Calculated properties

At the DFT (r2SCAN) level, CaAl (space group Pm-3m, no. 221) shows an enthalpy of formation of -0.20 eV/atom. At the DFT (r2SCAN) level, ZrSnS2 (space group P6_3/mmc, no. 194) shows a calculated density of 4.73 g cm⁻³, a formation energy with respect to competing phases of 111 meV atom⁻¹, a cohesive energy of 4.95 eV/atom and a Fermi-level density of states of 0.50 per eV per atom. According to hybrid DFT (HSE06), ZrSe2 (space group R-3m) has a calculated direct band gap of 1.84 eV. Experiment gives ZrSe2 (P-3m1) a smallest direct gap of 1.61 eV. At the DFT (r2SCAN) level, IrSiAs3 (space group P2_1, no. 4) shows a magnetization M of 0.00 μB/atom.